First-principles data

Compound	Symmetry	Case	Functional	Remark	Result	expt.
Bi3Se3O	P63/m	H substituting for O, 1 in 4	DFT (r2SCAN)	-	a-axis lattice constant 8.672 angstrom; c-axis lattice parameter 6.096 angstrom; avg. dopant–NN distance (3 neighbors) 2.237 angstrom; volumetric strain based on volume per atom -0.695 %	-
Li$_{2}$H$_{6}$PtO$_{6}$	P$\bar{3}$	-	r2SCAN+D3(BJ)	-	a-axis lattice constant 5.294 angstrom; c-axis lattice parameter 4.411 angstrom	a = 5.341 Å
CuClI	P$\bar{1}$	-	DFT (r2SCAN)	-	a-axis lattice constant 4.242 angstrom; b 6.522 angstrom; c-axis lattice parameter 6.850 angstrom; crystallographic density D$_{x}$ 4.524 g/cm³; mean NN distance 2.372 angstrom; minimum distance between any two atoms 2.281 angstrom	-
IrCo$_{9}$	P$\bar{6}$m2	-	DFT-PBEsol	-	a-axis lattice constant 2.518 angstrom; c-axis lattice parameter 19.91 angstrom	-
Sc3CuZn3Si2	P31m	-	DFT (r2SCAN)	-	a-axis lattice constant 6.439 angstrom; c-axis lattice parameter 4.048 angstrom	-
MgAu$_{14}$Al	P4/mmm	platinum substituting for gold (Pt$_\text{Au}$) (site 4 of 5), 1-in-28 replacement	DFT (r2SCAN)	-	a-axis lattice constant 5.797 angstrom; c-axis lattice parameter 8.178 angstrom; avg. dopant–NN distance (12 neighbors) 2.832 angstrom; volumetric strain based on volume per atom -0.453 %	-
Fe$_{2}$TlSe$_{2}$	I4/mmm	cobalt substituting for iron (Co$_\text{Fe}$), 1-in-10 replacement	DFT (r2SCAN)	doubtful: the cells may differ in a second way, such as a distortion that only some of them made, so their differences needn't come from the stated change	a-axis lattice constant 3.836 angstrom; c-axis lattice parameter 14.79 angstrom; avg. dopant–NN distance (8 neighbors) 2.665 angstrom; volumetric strain based on volume per atom 0.495 %	-
ordered HfIrCoIn$_{0.5}$Ga$_{0.5}$	P$\bar{4}$m2	-	DFT-PBEsol	-	a-axis lattice constant 4.403 angstrom; c-axis lattice parameter 6.271 angstrom	-
Ag2Mo2O7	P-1	Hg substituting for Ag (5-fold site), 1 in 8	DFT (r2SCAN)	-	a-axis lattice constant 6.024 angstrom; b 7.383 angstrom; c-axis lattice parameter 7.711 angstrom; volumetric strain based on volume per atom 1.344 %	-
ScSeCl	Pmmn	-	HSE06+D3	-	a-axis lattice constant 3.749 angstrom; b 5.354 angstrom; c-axis lattice parameter 7.581 angstrom; crystallographic density D$_{x}$ 3.478 g/cm³; mean NN distance 2.565 angstrom; mean interatomic distance between selenium and its 4 nearest neighbouring atoms 2.690 angstrom	-
ordered In$_{0.6}$Al$_{0.4}$P$_{0.2}$Sb$_{0.8}$	R3m	-	DFT (r2SCAN)	-	a-axis lattice constant 4.438 angstrom; c-axis lattice parameter 54.26 angstrom; crystallographic density D$_{x}$ 4.932 g/cm³; mean NN distance 2.645 angstrom; minimum distance between any two atoms 2.366 angstrom	-
Nb2W2S7Te	P3m1	Sb substituting for Nb (3-fold site), 25% Sb	r2SCAN+D3(BJ)	-	a-axis lattice constant 3.264 angstrom; c-axis lattice parameter 25.81 angstrom; avg. dopant–NN distance (3 neighbors) 2.546 angstrom; volumetric strain based on volume per atom 2.043 %	-
Heusler Co2MnGa	Fm-3m	-	DFT (r2SCAN)	-	a-axis lattice constant 5.677 angstrom; crystallographic density D$_{x}$ 8.803 g/cm³; mean NN distance 2.458 angstrom; mean interatomic distance between manganese and its 8 nearest neighbouring atoms 2.458 angstrom	a = 5.77 Å (L21 full Heusler, 300 K, powder XRD)
TiCu$_{2}$Al	P6$_{3}$/mmc	-	DFT (r2SCAN)	-	a-axis lattice constant 4.107 angstrom; c-axis lattice parameter 7.587 angstrom; crystallographic density D$_{x}$ 6.050 g/cm³; mean NN distance 2.482 angstrom; minimum distance between any two atoms 2.447 angstrom	-
FrLuS$_{2}$	P6$_{3}$/mmc	gadolinium substituting for lutetium (Gd$_\text{Lu}$), 1-in-8 replacement	DFT-PBEsol	-	a-axis lattice constant 3.984 angstrom; c-axis lattice parameter 16.09 angstrom; avg. dopant–NN distance (6 neighbors) 2.754 angstrom; volumetric strain based on volume per atom 0.819 %	-
Rb$_{2}$LaNb$_{2}$O$_{7}$Cl	P4/mmm	nitrogen substituting for oxygen (N$_\text{O}$) (6-fold site), 14.3% N substitution	DFT (r2SCAN)	-	a-axis lattice constant 3.885 angstrom; c-axis lattice parameter 15.23 angstrom; avg. dopant–NN distance (2 neighbors) 2.353 angstrom; volumetric strain based on volume per atom 0.997 %	-
Mg$_{2}$ZnS$_{3}$	Cc	cadmium substituting for zinc (Cd$_\text{Zn}$), 1-in-6 replacement	hybrid DFT (HSE06)	-	a-axis lattice constant 6.868 angstrom; b 11.90 angstrom; c-axis lattice parameter 6.868 angstrom; avg. dopant–NN distance (4 neighbors) 2.527 angstrom; volumetric strain based on volume per atom 1.344 %	-
Ta$_{4}$Cr$_{3}$	Cmmm	niobium substituting for tantalum (Nb$_\text{Ta}$) (15-fold site), 1-in-16 replacement	DFT (r2SCAN)	-	a-axis lattice constant 4.866 angstrom; b 8.427 angstrom; c-axis lattice parameter 5.241 angstrom; avg. dopant–NN distance (15 neighbors) 2.993 angstrom; volumetric strain based on volume per atom 0.074 %	-
BeCu2GeSe4	Amm2	-	DFT (r2SCAN)	-	a-axis lattice constant 3.833 angstrom; b 7.623 angstrom; c-axis lattice parameter 11.16 angstrom; crystallographic density D$_{x}$ 5.343 g/cm³; mean NN distance 2.332 angstrom; mean interatomic distance between germanium and its 4 nearest neighbouring atoms 2.438 angstrom	-
TaSnS$_{3}$Se	P3m1	phosphorus substituting for sulfur (P$_\text{S}$) (site 2 of 3), 1-in-12 replacement	r2SCAN+D3(BJ)	-	a-axis lattice constant 3.551 angstrom; c-axis lattice parameter 11.85 angstrom; avg. dopant–NN distance (3 neighbors) 2.530 angstrom; volumetric strain based on volume per atom -1.026 %	-
PtTeSe4	C2/m	As substituting for Se (2-fold site), 1 in 24	rVV10	-	a-axis lattice constant 12.30 angstrom; b 3.910 angstrom; c-axis lattice parameter 7.136 angstrom; avg. dopant–NN distance (2 neighbors) 2.566 angstrom; volumetric strain based on volume per atom -0.227 %	-
Y$_{2}$C$_{3}$N$_{6}$	C2/m	cadmium substituting for yttrium (Cd$_\text{Y}$), 1-in-8 replacement	DFT (r2SCAN)	-	a-axis lattice constant 14.40 angstrom; b 3.750 angstrom; c-axis lattice parameter 5.235 angstrom; avg. dopant–NN distance (7 neighbors) 2.477 angstrom; volumetric strain based on volume per atom 0.154 %	-
Ti$_{3}$TaCo$_{8}$	P$\bar{4}$m2	-	DFT-PBEsol	-	a-axis lattice constant 4.649 angstrom; c-axis lattice parameter 6.576 angstrom	-
Mg$_{3}$Au$_{2}$Ag$_{2}$	C2/m	indium substituting for magnesium (In$_\text{Mg}$) (next to 2 Ag, 6 Au and 6 Mg), 1-in-12 replacement	DFT-PBEsol	-	a-axis lattice constant 7.955 angstrom; b 4.603 angstrom; c-axis lattice parameter 7.209 angstrom; avg. dopant–NN distance (14 neighbors) 3.030 angstrom; volumetric strain based on volume per atom 0.837 %	-
Fe	Fm$\bar{3}$m	-	DFT-PBEsol	doubtful	a-axis lattice constant 3.405 angstrom	a = 3.59 Å (fcc, metastable fcc phase)
Gd$_{5}$Sb$_{3}$	P6$_{3}$/mcm	-	DFT-PBEsol	-	a-axis lattice constant 8.989 angstrom; c-axis lattice parameter 6.263 angstrom	a = 8.975, c = 6.343 Å (D8_8)
Ba$_{3}$SeTe$_{2}$	P$\bar{3}$m1	-	hybrid DFT (HSE06)	-	a-axis lattice constant 4.878 angstrom; c-axis lattice parameter 11.99 angstrom; crystallographic density D$_{x}$ 5.016 g/cm³; mean NN distance 3.432 angstrom; mean interatomic distance between barium and its 6 nearest neighbouring atoms 3.454 angstrom	-
Zr$_{2}$BiAs	P6$_{3}$/mmc	magnesium substituting for bismuth (Mg$_\text{Bi}$), 1-in-8 replacement	DFT (r2SCAN)	-	a-axis lattice constant 3.932 angstrom; c-axis lattice parameter 13.80 angstrom; avg. dopant–NN distance (6 neighbors) 3.114 angstrom; volumetric strain based on volume per atom -0.131 %	-
ordered Ga$_{0.8}$Al$_{0.2}$P$_{0.6}$As$_{0.4}$	Cm	-	DFT (r2SCAN)	-	a-axis lattice constant 12.99 angstrom; b 3.918 angstrom; c-axis lattice parameter 9.594 angstrom	-
Zr$_{4}$SnSe$_{10}$	-	two-dimensional structure	DFT (r2SCAN)	-	a-axis lattice constant 3.812 angstrom; b 33.19 angstrom; thickness between the outermost atoms 3.474 angstrom	-
AuSn$_{3}$Te$_{4}$	R3m	-	DFT (r2SCAN)	-	a-axis lattice constant 4.387 angstrom; c-axis lattice parameter 46.19 angstrom	-
ordered Cd$_{0.5}$Zn$_{0.5}$S$_{0.75}$Se$_{0.25}$	Amm2	phosphorus substituting for sulfur (P$_\text{S}$) (site 2 of 2), 1-in-12 replacement	DFT (r2SCAN)	-	a-axis lattice constant 3.983 angstrom; b 7.956 angstrom; c-axis lattice parameter 11.67 angstrom; avg. dopant–NN distance (4 neighbors) 2.418 angstrom; volumetric strain based on volume per atom 0.011 %	-